With r2SCAN, we obtain for InAu4Sc2Mg (space group R-3m) a formation energy of -0.75 eV/atom. With r2SCAN+D3(BJ), we obtain for the ordered Mg0.2Zn0.8O(0 1 0) surface (space group Immm) (4.3 Å thick) a calculated smallest direct gap of 1.723 eV. When Mg0.2Zn0.8O (alloy, Fm-3m) is measured, the smallest direct gap is 4.73 eV (film, abstract says band gap). With PBEsol, we obtain for the ZrYAs(1 0 0) surface (space group I4/mmm) (4.0 Å thick) a work function of 3.42 eV. Calculations on the point defect Ca_Sc in RuScK2O6 (space group Fm-3m) (1/4 substitution) with AM05 yield a density of states within about 0.4 eV of the Fermi level of 0.387 states/eV per atom. Calculations on a sheet of TaSn2S2Se4 (space group C2/m) (2 layers) with r2SCAN+D3(BJ) yield a density of states within about 0.2 eV of the Fermi level of 0.175 states/eV per atom. With HSE06, we obtain for the InAgMgSe3(0 1 0) surface (space group Cm) (4.2 Å thick) a calculated band gap of 2.74 eV. Calculations on the Cu2Pt3(1 1 0) surface (space group P4/m) (8.6 Å thick) with r2SCAN yield a surface energy of 2.08 J/m2. With MACE-MPA-0 (machine-learned potential), we obtain for the neutral point defect Mo_Ta in Mo2TaTi2 (space group R-3m) (35-atom cell, μi = μi(pure element)) a formation energy of 0.25 eV. Calculations on the point defect Fe_Cu in Cu3AsS4 (space group P-43m) (1/12 substitution) with OFR2 yield a density of states within about 0.4 eV of the Fermi level of 0.360 states/eV per atom, a spin polarisation near the Fermi level of 4.14 %, a net spin moment of the cell of 3.74 μB and a largest spin moment on one atom of 3.058 μB. With r2SCAN+SOC, we obtain for a neutral Pt vacancy (site 4 of 5) in Pt12AgZn3 (space group P4/mmm) (32-atom cell, from the pure elements) (remark: doubtful: it includes the strain energy of another functional's geometry) a formation energy of 0.89 eV. Calculations on the point defect Zr_La in SnLa2MgO6 (space group R-3) (1/6 substitution) with HSE06 (remark: doubtful: it includes the strain energy of another functional's geometry) yield a substitution energy of 2.45 eV. Calculations on OsOCl2 (space group Immm) with HSE06+D3(BJ) (remark: doubtful) yield a calculated band gap of 0.54 eV. Calculations on the neutral point defect B_i in Mo2W2Ta3P7 (space group P3m1) (42-atom cell, μi = μi(pure element)) with HSE06 (remark: doubtful: it includes the strain energy of another functional's geometry) yield a formation energy of 2.09 eV. Calculations on ordered Mg0.25Cd0.75Se (space group P-43m) with MACE-MPA-0+D3(BJ) (machine-learned potential) yield a shear modulus (Hill average) of 12.70 GPa, a Young's modulus (Hill average) of 34.83 GPa, an elastic constant C11 of 53.81 GPa, an elastic constant C12 of 40.93 GPa, an elastic constant C44 of 19.95 GPa and a Poisson's ratio (Hill average) of 0.372. With PET-OMat-S (machine-learned potential), we obtain for InAg2Au (space group I-4m2) a bulk modulus of 86 GPa. With r2SCAN, we obtain for PbMgBa6O2 (space group Fm-3m) a density of 5.323 g/cm³, a mean distance to the nearest neighbour of 2.997 Å, a lattice constant a of 11.07 Å, a mean distance from Mg to its 12 nearest neighbours of 3.914 Å and a mean distance from Pb to its 12 nearest neighbours of 3.914 Å. Calculations on a neutral N interstitial in Pd4In3Al (space group R3) (32-atom cell) with PBEsol (remark: doubtful) yield a density of states within about 0.4 eV of the Fermi level of 0.265 states/eV per atom. Calculations on the PtRh3(0001) surface (space group P63/mmc) (6.6 Å thick) with LDA yield a density of states within about 0.2 eV of the Fermi level of 1.922 states/eV per atom. Calculations on the point defect Li_Ag in AgSc3Mg2 (space group P4/mmm) (with 25% lithium) with PBEsol yield a density of states within about 0.4 eV of the Fermi level of 1.108 states/eV per atom. Calculations on Sr2IrNi3Sn4 (space group P-4m2) with r2SCAN yield a lattice constant a of 4.453 Å and a lattice constant c of 10.61 Å. Calculations on PdTiZr (space group I4mm) with MACE-MPA-0 (machine-learned potential) yield a volume of 18.3 Å³/atom. With PET-MAD-S 1.6 (machine-learned potential), we obtain for Al3BN2P2 (space group P3m1) a volume of 13.1 Å³/atom. With r2SCAN, we obtain for the NiAgRb2F6(1 1 0) surface (space group Fm-3m) (11.9 Å thick) a work function of 5.96 eV. Calculations on Ga2Cu2InMg7 (space group I212121) (distant pair) with HSE06 yield a density of states within about 0.4 eV of the Fermi level of 0.319 states/eV per atom.